## Na6In2As3P (Cm)
DFT-LDA results
E_f: -0.43 eV atom⁻¹

## AlN (F-43m)
r2SCAN meta-GGA results
cell parameter a: 4.367 angstrom
density: 3.269 g/cc
mean nearest-neighbour distance: 1.891 angstrom
min. N–1NN distance: 1.891 angstrom
d_max from N to its first coordination shell: 1.891 angstrom
experiment: a = 4.36 Å (zincblende); AlN (hexagonal, P63mc): density = 3.255 g/cm³ (298 K)

## FeGa (Pm-3m, no. 221)
PBEsol+SOC results
total magnetic moment per atom: 0.38 μ_B/atom

## LaZrCo2Sn2 (P-3m1)
r2SCAN meta-GGA results
E_f: -0.48 eV atom⁻¹

## MgHgZn2Te4 (P3m1)
r2SCAN meta-GGA results
E_f: -0.57 eV atom⁻¹

## Al2PSb (R3m), +2.25% uniaxial strain along [0001]
MACE-MPA-0 (machine-learned potential) results
E_strained − E_unstrained: 3.860 meV per atom
uniaxial normal stress (compression negative): 2.188 GPa

## GdIr2Ga2 (I4/mmm)
MS-B86bl results
atomic volume: 17.8 Å³ per atom

## ScHgGaAl (Pmmm, no. 47)
HSE06 hybrid DFT results
lowest zone-center optical phonon frequency (negative if imaginary): 80.54 cm⁻¹

## Nb4VCrC2N4 (Cm, no. 8)
HSE06 hybrid DFT results
electronic DOS in a window of about ±0.4 eV centered on the Fermi energy: 0.260 states/eV per atom

## InGaZnO4 (R3m, no. 160), -0.5% biaxial strain in the (10-10) plane
PBEsol on HSE06 bands + SOC results
directionally averaged electron mobility at 300 K: 328.2 cm² V⁻¹ s⁻¹
mean μe in the strained plane at 300 K: 317.5 cm² V⁻¹ s⁻¹
cross-plane electron mobility (normal to the strained plane, 300 K): 349.5 cm² V⁻¹ s⁻¹
experiment: InGaZnO4 (amorphous): electron mobility = 19 cm²/(V s) (Hall mobility, high-quality film, annealed at 400 C)

## delafossite AgAlO2 (R-3m, no. 166), +0.5% biaxial strain in the (0001) plane
r2SCAN meta-GGA results
cell parameter a: 2.894 angstrom
cell length c: 18.36 angstrom
density: 6.244 g/cc
mean nearest-neighbour distance: 1.969 angstrom
min. O–1NN distance: 1.922 angstrom
d_max from O to its first coordination shell: 2.109 angstrom
experiment: unstrained AgAlO2 (3-layer polytype, R-3m): a = 2.887, c = 18.316 Å (powder XRD)

## Ta2BeCo3 (R-3m)
HSE06 hybrid DFT results
atomic volume: 11.9 Å³ per atom

## Ti3WIr2 (P4/mmm, no. 123)
r2SCAN meta-GGA results
E_f: -0.69 eV atom⁻¹

## NbHfCN (I-4m2, no. 119)
MACE-MPA-0 (machine-learned potential) results
atomic volume: 11.6 Å³ per atom

## CaCd7O8 (P3m1)
r2SCANh+SOC results
calculated Eg^dir: 1.334 eV

## Ir5Tl (Cmmm, no. 65)
PET-OMat-S (machine-learned potential) results
lowest zone-center optical phonon frequency (negative if imaginary): 55.84 cm⁻¹

## ordered In0.6Al0.4P0.4As0.6 (R3m, no. 160)
DFT-LDA results
atomic volume: 24.4 Å³ per atom

## TaAs2 (P6422, no. 181)
LDA (VWN) results
remark: doubtful
electronic DOS in a window of about ±0.2 eV centered on the Fermi energy: 0.507 states/eV per atom

## Pb3CdTe4 (C2/m)
optB86b-vdW results
effective mass of electrons: 0.16 m0

## GaB2NAs2 (P3m1), at 6 GPa
r2SCAN meta-GGA results
lowest zone-center optical phonon frequency (negative if imaginary): 110.4 cm⁻¹

## Zr4Cu3PdAl4 (P2/m, no. 10)
HSE06 hybrid DFT results
E_f: -0.54 eV atom⁻¹

## Mg2GeO4 (Fd-3m), +1.5% uniaxial strain along [001]
PET-OMAD-S (machine-learned potential) results
E_strained − E_unstrained: 1.506 meV per atom
uniaxial normal stress (compression negative): 3.195 GPa

## Sr2YScNi4Zn2 (C222, no. 21)
DFT (PBEsol) results
electronic DOS in a window of about ±0.2 eV centered on the Fermi energy: 0.637 states/eV per atom
shear modulus (VRH average): 26.34 GPa
VRH-averaged elastic modulus E: 70.47 GPa
Hill-averaged Poisson ratio: 0.338
longitudinal sound velocity vl (polycrystalline): 4.291 km s⁻¹
transverse wave speed cT in a polycrystalline solid: 2.125 km s⁻¹

## ScAlO3 (Pmn21)
DFT (PBEsol) results
effective mass of electrons: 0.58 m0